When tetragonal Mo2Si (I4/mcm, tetragonal) is calculated with optPBE-vdW (remark: without LO-TO splitting), the ω_max(Γ) is 451 cm⁻¹. When HfFeGa5 (P4/mmm) (-3.6% uniaxial strain along [100]) is calculated with GGA-PBEsol (remark: without LO-TO splitting), the ω_max(Γ) is 333 cm⁻¹. When triclinic Sc2Hg2Ag2TeS5 (P1, triclinic) is calculated with PET-OMAD-S (machine-learned potential) (remark: without LO-TO splitting), the ω_max(Γ) is 357 cm⁻¹. When orthorhombic manganese metasilicate (Pmma, orthorhombic) is calculated with rVV10 (remark: not the ground state; without LO-TO splitting), the ω_max(Γ) is 1011 cm⁻¹. When tetragonal AlZn2MgCa (I-4m2, tetragonal) is calculated with SG4 (remark: without LO-TO splitting), the ω_max(Γ) is 278 cm⁻¹. We ran HSE06+D3(BJ) on monoclinic ordered GeS0.5Se1.5 (Cm, monoclinic) (remark: without LO-TO splitting) and found that its ω_max(Γ) is 424 cm⁻¹. We ran vdW-DF-cx on tetragonal CaRb2Cl4 (I4/mmm, tetragonal) (remark: without LO-TO splitting) and found that its ω_max(Γ) is 327 cm⁻¹. We ran r²SCAN on cubic InPd3 (Pm-3m, cubic) (+0.8% uniaxial strain along [110]) (remark: without LO-TO splitting) and found that its ω_max(Γ) is 196 cm⁻¹. When hexagonal Zr3La (P-6m2, hexagonal) is calculated with PET-OMat-S (machine-learned potential) (remark: without LO-TO splitting), the ω_max(Γ) is 159 cm⁻¹. We ran r²SCAN on NaLiSc2Te4 (I-4) (remark: without LO-TO splitting) and found that its ω_max(Γ) is 257 cm⁻¹. When ScGaAl2N4 (P2/m) is calculated with PET-OMAD-S (machine-learned potential) (remark: without LO-TO splitting), the ω_max(Γ) is 688 cm⁻¹. We ran EAM (force field) on tetragonal WTi2 (I4/mmm, tetragonal) (+3% biaxial strain in the (001) plane) (remark: without LO-TO splitting) and found that its ω_max(Γ) is 273 cm⁻¹. When tetragonal AlAuS2 (I4/mcm, tetragonal) is calculated with GGA-PBEsol (remark: without LO-TO splitting), the ω_max(Γ) is 484 cm⁻¹. We ran MACE-MPA-0 (machine-learned potential) on C49 HfSi2 (Cmcm) (at 8 GPa) (remark: without LO-TO splitting) and found that its ω_max(Γ) is 434 cm⁻¹. When 3R-MoSe2 (R3m) (-2% uniaxial strain along [11-20]) is calculated with r²SCAN+D3(BJ) (remark: without LO-TO splitting), the ω_max(Γ) is 356 cm⁻¹. Measurements on MoSe2 (2H, P63/mmc) find a highest zone-centre phonon of 353 cm⁻¹ (few layers, film, 2 layers, 300 K, confocal Raman). When monoclinic ordered Nb0.4Ta0.6 (C2/m, monoclinic) (on the lattice of Nb2Mo3) is calculated with GGA-PBEsol (remark: without LO-TO splitting), the ω_max(Γ) is 217 cm⁻¹.